DFT results

Boltzmann equation in r2SCAN run on chalcopyrite LiAlTe₂ finished: Wigner coherence term as a fraction of the total lattice thermal conductivity at 300 K (r2SCAN, Boltzmann transport) = 1.31 %, max-to-min anisotropy ratio of the phonon thermal conductivity at 300 K from r²SCAN BTE calculations = 1.34, minimum over directions of the r2SCAN lattice thermal conductivity (LTC) at 300 K = 6.41 W m⁻¹ K⁻¹, average relative linewidth ⟨Γ/ω⟩ at 300 K from the r2SCAN phonon Boltzmann equation = 1.13 %, directionally averaged lattice thermal conductivity κL at 300 K from the r2SCAN phonon BTE = 7.14 W m⁻¹ K⁻¹
Boltzmann equation in r2SCAN run on In1 Li1 O8 W2 (C2/c, no. 15) finished: Wigner coherence term as a fraction of the total lattice thermal conductivity at 300 K (r2SCAN, Boltzmann transport) = 10.60 %, max-to-min anisotropy ratio of the phonon thermal conductivity at 300 K from r²SCAN BTE calculations = 2.10, worst-direction phonon thermal conductivity kph at 300 K (Boltzmann transport, r2SCAN) = 2.57 W m⁻¹ K⁻¹, average relative linewidth ⟨Γ/ω⟩ at 300 K from the r2SCAN phonon Boltzmann equation = 2.40 %, isotropic average of the lattice thermal conductivity at 300 K at the r2SCAN level = 3.77 W m⁻¹ K⁻¹
Boltzmann equation in r2SCAN run on Cd1 Ga1 P1 S1 (R3m, no. 160) finished: Wigner coherence term as a fraction of the total lattice thermal conductivity at 300 K (r2SCAN, Boltzmann transport) = 0.00 %, max-to-min anisotropy ratio of the phonon thermal conductivity at 300 K from r²SCAN BTE calculations = 1.30, minimum over directions of the r2SCAN lattice thermal conductivity (LTC) at 300 K = 16.0 W m⁻¹ K⁻¹, average relative linewidth ⟨Γ/ω⟩ at 300 K from the r2SCAN phonon Boltzmann equation = 0.70 %, directionally averaged lattice thermal conductivity κL at 300 K from the r2SCAN phonon BTE = 19.06 W m⁻¹ K⁻¹
Boltzmann equation in r2SCAN run on BiSnSbO6 (P312) finished: Wigner coherence term as a fraction of the total lattice thermal conductivity at 300 K (r2SCAN, Boltzmann transport) = 4.44 %, max-to-min anisotropy ratio of the phonon thermal conductivity at 300 K from r²SCAN BTE calculations = 1.29, worst-direction phonon thermal conductivity kph at 300 K (Boltzmann transport, r2SCAN) = 5.03 W m⁻¹ K⁻¹, average relative linewidth ⟨Γ/ω⟩ at 300 K from the r2SCAN phonon Boltzmann equation = 1.30 %, isotropic average of the lattice thermal conductivity at 300 K at the r2SCAN level = 6.01 W m⁻¹ K⁻¹
Boltzmann equation in r2SCAN run on Ag1 Fe1 O7 V2 (P1̄, no. 2) finished: Wigner coherence term as a fraction of the total lattice thermal conductivity at 300 K (r2SCAN, Boltzmann transport) = 37.11 %, average relative linewidth ⟨Γ/ω⟩ at 300 K from the r2SCAN phonon Boltzmann equation = 4.62 %
Boltzmann equation in r2SCAN+rVV10 run on 2H-SnS₂ (P3̄m1, no. 164) finished: Wigner coherence term as a fraction of the total lattice thermal conductivity at 300 K (r2SCAN, Boltzmann transport) = 0.75 %, max-to-min anisotropy ratio of the phonon thermal conductivity at 300 K from r²SCAN BTE calculations = 6.95, worst-direction phonon thermal conductivity kph at 300 K (Boltzmann transport, r2SCAN) = 2.32 W m⁻¹ K⁻¹, average relative linewidth ⟨Γ/ω⟩ at 300 K from the r2SCAN phonon Boltzmann equation = 1.90 %, directionally averaged lattice thermal conductivity κL at 300 K from the r2SCAN phonon BTE = 11.54 W m⁻¹ K⁻¹ [measured: SnS2 (P-3m1): thermal conductivity = 3.45 W/(m K) (nanostructure, 16 nm, in the basal plane, 295 K, microfabricated thermoelectric measurement platform)]
Boltzmann equation in r2SCAN+rVV10 run on Na2PdS2 (Cmc21) finished: Wigner coherence term as a fraction of the total lattice thermal conductivity at 300 K (r2SCAN, Boltzmann transport) = 6.00 %, max-to-min anisotropy ratio of the phonon thermal conductivity at 300 K from r²SCAN BTE calculations = 4.86, worst-direction phonon thermal conductivity kph at 300 K (Boltzmann transport, r2SCAN) = 1.24 W m⁻¹ K⁻¹, average relative linewidth ⟨Γ/ω⟩ at 300 K from the r2SCAN phonon Boltzmann equation = 3.00 %, average lattice thermal conductivity at 300 K (r2SCAN+rVV10) = 2.87 W m⁻¹ K⁻¹
Boltzmann equation in r2SCAN+rVV10 run on ZnIn2GeAs4 (I-42m) finished: Wigner coherence term as a fraction of the total lattice thermal conductivity at 300 K (r2SCAN, Boltzmann transport) = 0.82 %, max-to-min anisotropy ratio of the phonon thermal conductivity at 300 K from r²SCAN BTE calculations = 1.03, worst-direction phonon thermal conductivity kph at 300 K (Boltzmann transport, r2SCAN) = 13.03 W m⁻¹ K⁻¹, average relative linewidth ⟨Γ/ω⟩ at 300 K from the r2SCAN phonon Boltzmann equation = 1.07 %, average lattice thermal conductivity at 300 K (r2SCAN+rVV10) = 13.34 W m⁻¹ K⁻¹